Calculations on a sheet of NiSnO2Cl2 [Pmm2] (1 layer) with DFT (LDA) (remark: doubtful) yield a work function Φ of 4.7 eV.
Calculations on the (100) surface of InGa4As5 [Imm2] (6.2 Å film) with DFT-PBE yield a calculated direct band gap of 0.632 eV. Measurements on Ga0.8In0.2As (alloy, F-43m) find a band gap of 1.13 eV (film, 300 K, direct; epitaxial single crystal on (100) GaAs, n = 1e17-1e18 cm-3, electroreflectance).
With DFT (LDA), we obtain for a (100) surface slab of VO₂ (vanadium dioxide) (thickness of about 11 Å, with substitution of the outermost O by S) a work function Φ of 5.8 eV.
Calculations on the (11-20) surface plane of InGaAsSb [P3m1] (8.5 Å slab) with DFT-PBEsol yield an electron affinity χ of 3.7 eV.
With HSE06@PBE, we obtain for SnGePI [Pmn2₁] a calculated direct band gap of 1.409 eV.
Calculations on the (010) surface plane of NbW [Cmmm] (6.8 Å slab) with BLYP yield a D(E) averaged from about 0.2 eV below to about 0.2 eV above EF of 1.073 states/eV per atom.
Calculations on LaRu₃SiGe [P6₃/mmc] with PET-OMAD-S (machine-learned potential) (remark: doubtful: the cell and its end members may not have kept one structure) yield an energy relative to the composition-weighted average of LaRu₃Ge₂ and LaRu₃Si₂ in their P6/mmm forms of 8.006 meV atom⁻¹.
With RPBE, we obtain for corundum-type Ti2O3 [R-3c] a cell volume per atom of 11 A^3/atom. Experimentally, Ti2O3 (R-3c) has a volume of 10.53 Å³/atom (diffraction).
Calculations on Al substituting for Ge in beta-Ge3N4 [P63/m] (1 in 12) with PET-OMat-S (machine-learned potential) yield an energy of substitution of -1.6 eV.
Calculations on the (110) surface plane of WGeSi [I4mm] (11.5 Å slab) with DFT-PBE yield a D(E) averaged from about 0.2 eV below to about 0.2 eV above EF of 0.614 states/eV per atom.
With DFT-PBE, we obtain for a sheet of BiSb3S3Te3 an a-axis lattice constant of 4.150 Å, a b lattice parameter of 7.184 Å and an out-of-plane distance between the outermost atoms of 7.182 Å.
Calculations on PdNi [P-6m2] with DFT-PBEsol yield a cell volume per atom of 13 A^3/atom.
With revPBE, we obtain for AlInGa₂Sb₄ [Cm] (remark: doubtful: it includes the strain energy of another functional's geometry) an energy relative to the composition-weighted average of InGaSb₂ and AlGaSb₂ in their Cm forms of 2.616 meV atom⁻¹.
With PBEsol+D3(BJ), we obtain for a neutral Al vacancy (V_Al) (next to 3 As and 1 P) in Al₂PAs [Pmn2₁] (relative to the pure elements, supercell of 32 atoms) (remark: doubtful: it includes the strain energy of another functional's geometry) an E_form of 4.5 eV.
Calculations on a neutral Al vacancy (V_Al) (site 1 of 2) in InGaAl₂N₄ [Pm] (relative to the pure elements, supercell of 32 atoms) with MACE-MPA-0 (machine-learned potential) yield an E_form of 8.2 eV.
With DFT-PBEsol, we obtain for the (010) surface plane of Bi₂Sb₂Se₃Te₃ [C2/m] (8.4 Å slab) an electron affinity χ of 4.1 eV.
Calculations on the (11-20) surface plane of In₄AlP₃Sb₂ [R3m] (8.6 Å slab) with DFT (LDA) (remark: doubtful: it includes the strain energy of another functional's geometry) yield a surface energy per unit area of 0.6 J m-2.
Calculations on InAlPAs [R3m] with DFT-PBEsol yield an a-axis lattice constant of 4.084 Å and a unit-cell parameter c of 40.03 Å.
With DFT-PBEsol, we obtain for the (100) surface plane of LaCuOSe (lanthanum copper oxyselenide) [P4/nmm] (4.0 Å slab) an electron affinity χ of 2.9 eV.
With DFT-PBEsol, we obtain for the (11-20) surface plane of HfTa₂O₆ [P-3m1] (5.4 Å slab) a surface energy per unit area of 1.5 J m-2.
With DFT-PBEsol, we obtain for a neutral Na vacancy (site 1 of 3) in Na2SeO3 [P321] (36-atom cell) an average outward displacement of the defect's nearest neighbors of 0.424 Å and a greatest distance moved by any host atom of 0.479 Å.
Calculations on antiferrodistortive strontium titanate with DFT-HSE06 yield a calculated band gap of 3.4 eV. Experimentally, SrTiO3 (I4/mcm) has a band gap of 3.22 eV (perovskite, single crystal, 8 K, photoluminescence).
Calculations on neutral antisite Mo on the S sublattice (Mo_S) in MoSeS (molybdenum sulfide selenide) [P-3m1] (+3.6% biaxial strain in the (0001) plane of the ordered structure, 24-atom supercell) with DFT (LDA) yield a net spin magnetization integrated over the cell of 1.982 Bohr magnetons and a maximum spin magnetic moment on a single atom of 1.049 Bohr magnetons.
With DFT-r2SCAN, we obtain for a Sn dopant on a Si site (Sn_Si) (site 1 of 3) in Ge₄Si₃C [R3m] (1/12 substitution) (remark: doubtful: it includes the strain energy of another functional's geometry) an energy of substitution of -1.0 eV.
With DFT-r2SCAN, we obtain for Li2BrCl [P4/mmm] a conduction-band effective mass of 0.41 m_e.
Calculations on neutral antisite N on the P sublattice (N_P) in Ga₂NP [R3m] (calculated in a cell of 28 atoms) with DFT-PBEsol yield an average outward displacement of the defect's nearest neighbors of -0.268 Å and a greatest distance moved by any host atom of 0.278 Å.
Calculations on K₂AlInTe₄ [I-42m] with DFT-PBEsol yield an E_f of -0.7 eV atom⁻¹.
With r2SCAN+rVV10, we obtain for the (11-20) surface plane of YAuZn₄ [P6/mmm] (8.8 Å slab) a calculated band gap of 0.0 eV.
Calculations on R-niobium pentoxide [C2/m] with DFT-PBEsol yield a minimum distance between any two atoms of 1.759 Å.
Calculations on TiCoSb (titanium cobalt antimonide) [R3m] (-2% biaxial strain in the (111) plane, indexed on the ordered cell) with vdW-DF yield a calculated maximum gap around the Fermi energy of 1.073 eV and a calculated electronic gap between occupied and empty levels of 1.073 eV.
Calculations on Cd₄TeSe₂S [P-42m] with DFT-r2SCAN yield a conduction-band effective mass of 0.10 m_e.
Calculations on C substituting for N (site 4 of 4) in TaMoN2 [P3m1] (6.25% C) with DFT-r2SCAN yield an a-axis lattice constant of 2.899 Å, a unit-cell parameter c of 11.51 Å and a ΔV/V (per-atom volumes) of 0.499 %.